Computed values

formula, space group, system, theory, remark, result, experiment
In3GaN3As, Cm, -, PBEsol, -, heat of formation 0.05 eV per atom, -
BaMn2As2, I4/mmm, -, PBEsol, -, lattice constant a 4.004 angstrom; length of lattice vector c 13.02 angstrom, "a = 4.168, c = 13.468 Å (tetragonal ThCr2Si2-type, 300 K, neutron powder diffraction)"
Ir3Ni2, C2/m, -, SevenNet-l3i5 (machine-learned potential), -, volume per atom 13.1 Å^3/atom, -
TiAu3(100), I4/mmm, 8.5 Å slab, PBEsol, -, work function φ 4.74 eV, -
Hf2TiSnO8, P2, "hydrogen at the oxygen position (site 4 of 4), 1 in every 32 substituted", PBE, -, energy of substitution 4.51 eV, -
CuAuAgSn, F-43m, -, WC, -, electronic density of states near the Fermi level (within about 0.4 eV) 0.248 states/eV per atom, -
In3P2Sb, P3m1, "(11-20) surface, 8.7 Å film", PBE, -, computed VBM–CBM gap 0.93 eV, -
1T-PtS2, -, "two-dimensional structure, N = 3 layers", rev-vdW-DF2, -, IP 5.75 eV, -
SiO2(110), C222_1, 8.8 Å slab, SCAN, -, IP 7.34 eV, SiO2 (amorphous): ionisation energy = 9.4 eV
ScNbS2Se2, P3m1, -, LDA, -, electronic density of states near the Fermi level (within about 0.4 eV) 0.698 states/eV per atom, -
SrB6, Pm-3m, "(311) surface, 6.3 Å film", PBEsol, -, surface energy per unit area 2.58 J m-2, -
B2 W0.5Mo0.5(110), -, 17.9 Å slab, PBE, -, ⟨d_NN⟩ 2.710 angstrom; film thickness (nucleus to nucleus) 15.61 angstrom; minimum interatomic distance 2.657 angstrom, -
CuI-V, -, "two-dimensional structure, N = 5 layers", r²SCAN+D3(BJ), -, cleavage energy 0.31 J m-2, -
VO2, -, "(100)-oriented film, ~11 Å thick, outermost O replaced by S", PW91, -, electronic density of states near the Fermi level (within about 0.2 eV) 0.452 states/eV per atom; spin polarization around the Fermi energy 80.42 %; highest spin moment of any atom 1.256 Bohr magnetons, -
ScAlO3(11-20), R3c, 5.1 Å slab, PBEsol, -, IP 6.39 eV, -
WMoS2Se2, P-6m2, "neutral interstitial sulfur, pure-element reservoirs, 24-atom supercell", optB88-vdW, doubtful: it includes the strain energy of another functional's geometry, energy of formation 3.65 eV, -
AgCoNiAl3(11-20), P3m1, 8.4 Å slab, r²SCAN, doubtful: it includes the strain energy of another functional's geometry, surface energy per unit area 1.50 J m-2, -
CaF2-type NiSi2(110), -, 9.6 Å slab, r²SCAN, -, work function φ 4.82 eV, NiSi2 (Fm-3m): work function = 5.03 eV
ZrPtSi(001), Pnma, 11.3 Å slab, rev-vdW-DF2, doubtful: it includes the strain energy of another functional's geometry, surface energy per unit area 2.58 J m-2, -
Ti2CdPb, I4/mmm, "neutral Cd interstitial, 32-atom cell, from the pure elements", PBE, -, energy of formation 3.78 eV, -
BaSrZr2O6, Imm2, -, PBEsol, doubtful, hole conductivity effective mass (directional harmonic mean) 2.434 m_0, -
Ga6P3Sb2As, Pm, -, r²SCAN, -, mean interatomic distance between arsenic and its 4 nearest neighbouring atoms 2.491 angstrom; mean interatomic distance between antimony and its 4 nearest neighbouring atoms 2.588 angstrom, -
In2Ga3AlAs3P3, P1, -, PET-MAD-S 1.6+D3(BJ) (machine-learned potential), -, G_H 38.70 GPa; VRH-averaged elastic modulus E 97.89 GPa; maximum phonon frequency at Γ (simulation cell) 410.8 cm-1; ΔE_mix vs. C2 In2Ga3AlAs6 and C2 In2Ga3AlP6 3.735 meV atom⁻¹; Poisson's ratio (Voigt–Reuss–Hill average) 0.265; Vickers hardness H_V from an empirical formula 5.844 GPa, -
C, C2/m, "neutral lattice vacancy (site 2 of 2), pure-element reservoirs, 36-atom supercell", LDA, doubtful: it includes the strain energy of another functional's geometry, energy of formation 8.16 eV, -
B2 RuAl, -, -, r²SCAN, -, electronic density of states near the Fermi level (within about 0.2 eV) 0.732 states/eV per atom; average v_F 5.963 10⁵ m/s, -
Ba2SrTi3O9, Cm, "tantalum at the titanium position (site 3 of 3), 1 in every 6 substituted", PBE, -, lattice constant a 9.846 angstrom; b lattice parameter 5.684 angstrom; length of lattice vector c 6.958 angstrom; mean dopant–neighbour distance over the 3 closest atoms 2.009 angstrom; ΔV_atom/V_atom -0.221 %, -
In6Se5S, Cm, "two-dimensional structure, N = 2 layers", PBE+D3(BJ), doubtful, electron affinity 4.66 eV, -
Ti4CrWN6, C2/m, -, PET-OMat-S (machine-learned potential), -, "G_H 115.0 GPa; VRH-averaged elastic modulus E 300.5 GPa; maximum phonon frequency at Γ (simulation cell) 584.7 cm-1; Poisson's ratio (Voigt–Reuss–Hill average) 0.306; longitudinal acoustic velocity (polycrystalline average) 7.463 km s⁻¹; speed of sound (shear waves, polycrystal) 3.943 km s⁻¹", -
TiO2, Pnma, "erbium at the titanium position, 1 in every 8 substituted", PBEsol, -, energy of substitution 2.18 eV, -
In3AlP3Sb, Amm2, "neutral Al-on-Sb antisite, 32-atom cell", LAK, "doubtful: the moment doesn't fit the electron count, so bands are partly filled on this k-mesh", M_tot per cell 1.222 Bohr magnetons; highest spin moment of any atom 0.097 Bohr magnetons, -
Ga2Al2P3As, Cm, -, LDA, doubtful: it includes the strain energy of another functional's geometry, heat of formation -0.47 eV per atom, -
ordered Sn1.5Si1.5N4, P-6, "indium at the silicon position, 1 in every 6 substituted", r²SCAN, -, computed gap between the highest occupied and lowest unoccupied levels 0.000 eV, -